Calculations on Eu3SrF4Br4 (space group P4mm) with PBE+U yield an average volume per atom of 23 Å^3/atom. Calculations on ZrTi3Nb2N6 (space group P4/mmm) with DFT (LDA) yield a DOS within ~0.4 eV of EF of 0.441 states/eV per atom. With DFT-PBEsol, we obtain for CsGaO2 (space group Fd-3m) (5 GPa) a calculated direct gap Eg,dir of 3.499 eV. With GW (G0W0 from LDA), we obtain for CdCl2 (space group P-4m2) a calculated energy band gap of 5.2 eV. Experiment gives CdCl2 (phase not stated) a band gap of 6.7 eV (35 K, approximate, onset of interband transition above exciton peak, reflectance). With DFT-r2SCAN, we obtain for Ir5CoAl6 (space group Cmmm) a DOS within ~0.4 eV of EF of 0.184 states/eV per atom, a spin polarization around the Fermi energy of 38.55 % and a maximum local spin moment of 1.115 Bohr magnetons. Calculations on a sheet of ScSbSeTe2 (+2.4% biaxial strain in its plane) with DFT-PBE yield a lowest ω_opt(Γ) (< 0 if imaginary) of 42.42 cm^-1. Calculations on Pb3Sn2S2Se3 (space group R3m) with DFT-PBE yield an electron effective mass of 0.21 m₀. With Buckingham (force field), we obtain for anatase TiO2 (space group I41/amd) (-1.5% biaxial strain in the (100) plane) an E_strain of 6.658 meV/atom and a mean in-plane normal stress in the tension-positive convention of -6.524 GPa. With DFT-PBEsol, we obtain for Hg3S2Se (space group Imm2) an average volume per atom of 26 Å^3/atom. With AM05, we obtain for Mn4Hg3Pd (space group Im-3m) a magnetization M of 0.0 μ_B/atom. With DFT-PBE, we obtain for GaAlAsSb (space group P3m1) (-1.6% uniaxial strain along [0001]) a calculated direct gap Eg,dir of 0.170 eV. Calculations on In2AlP3 (space group P3m1) (in the unit cell of In2AlAs3) with DFT-r2SCAN yield a second-order elastic constant C33 of 108.3 GPa, a second-order elastic constant C44 of 32.68 GPa, a Hill-averaged Poisson ratio of 0.185, a longitudinal acoustic velocity (polycrystalline average) of 5.082 km s⁻¹, a polycrystalline transverse sound velocity of 3.159 km s⁻¹ and an elastic Debye temperature θD of 347.6 K. With DFT-PBEsol, we obtain for TaW3Si8 (space group Pmmm) (ε_biax = +3% in the (001) plane) a DOS within ~0.4 eV of EF of 0.219 states/eV per atom, an E_strain of 34.97 meV/atom and a mean in-plane normal stress in the tension-positive convention of 12.93 GPa. With PBE+U, we obtain for NiTlOF3 (space group P21) a maximum local spin moment of 1.800 Bohr magnetons. Calculations on spinel CdAl2O4 (space group Fd-3m) (+1.6% uniaxial strain along [001]) with HSE06@PBE yield a calculated direct gap Eg,dir of 4.380 eV. With PW91, we obtain for PtMgO2 (space group R-3m) an average volume per atom of 12 Å^3/atom. Calculations on 1T-NiTe2 (space group P-3m1) (ε_biax = +0.75% in the (10-10) plane) with DFT (LDA) yield an average volume per atom of 22 Å^3/atom. Measurements on unstrained NiTe2 (P-3m1) find a volume of 22.94 Å³/atom (diffraction). Calculations on LaCuOS (space group P4/nmm) (ε_biax = +1.5% in the (110) plane) with DFT-PBE yield a relative change in the (110) interplanar spacing of -1.155 %. With DFT-PBE, we obtain for CLYC (Cs2LiYCl6) an average volume per atom of 30 Å^3/atom. Experiment gives Cs2LiYCl6 (Fm-3m) a volume of 28.82 Å³/atom (diffraction). Calculations on ZrSi4GeN8 (space group I-4) ((001) in-plane biaxial strain of +1.6%, no out-of-plane cell relaxation) with DFT-r2SCAN yield a calculated energy band gap of 2.6 eV. Calculations on NaCdP (space group P63mc) with BLYP yield a formation enthalpy of -0.4 eV/atom. Calculations on ordered InAs0.75Sb0.25 (space group Pmm2) with DFT-PBEsol yield an average volume per atom of 30 Å^3/atom. With DFT-PBEsol, we obtain for ZrTa2Si6 (space group C222) (-2.4% biaxial strain in the (010) plane) a calculated energy band gap of 0.0 eV. With LDA+U, we obtain for 2H-BaMnO3 (space group P63/mmc) (remark: doubtful: it includes the strain energy of another functional's geometry) an energy per atom referenced to the P63mc structure of 0.57 meV/atom. With MACE-MPA-0 (machine-learned potential), we obtain for VFeC (space group P3m1) (+1.6% uniaxial strain along [0001], other dimensions held) an E_strain of 2.244 meV/atom and a uniaxial stress (tension positive) of 4.534 GPa. With DFT-PBEsol, we obtain for MgTi2S2Se2 (space group C2/m) a calculated density of 4.399 g/cm3, an average nearest-neighbor distance of 2.493 Å, a length of lattice vector a of 13.55 Å, a cell length b of 3.454 Å, a c-axis lattice parameter of 5.998 Å and a β (conventional cell) of 113.1 deg. With GW (G0W0 from PBE), we obtain for ScAlN2 (space group P3m1) (+3.6% uniaxial strain along [11-20], other dimensions held) a calculated energy band gap of 3.8 eV. Calculations on CoNiSi4 (space group P4/mmm) (-4.5% biaxial strain in the (001) plane) with DFT-r2SCAN (remark: without LO-TO splitting) yield a top zone-centre optical mode of 454 cm^-1. With DFT-PBE, we obtain for ZrRuC (space group P-62m) (+1.2% biaxial strain in the (11-20) plane) a DOS within ~0.2 eV of EF of 0.490 states/eV per atom, an E_strain of 4.953 meV/atom and a mean in-plane normal stress in the tension-positive convention of 5.276 GPa. Calculations on PbHgS2 (space group R3m) (in the unit cell of PbCdS2) with HSE06@PBE yield a calculated direct gap Eg,dir of 1.828 eV. Calculations on ordered Cd0.5Zn0.5WO4 (space group P2) (ε_biax = +1.5% in the (100) plane) with DFT-PBEsol yield an E_strain of 3.099 meV/atom and a mean in-plane normal stress in the tension-positive convention of 2.998 GPa. Calculations on CaCuFe4O8 (space group R3m) with DFT-PBE yield a formation enthalpy of -1.4 eV/atom.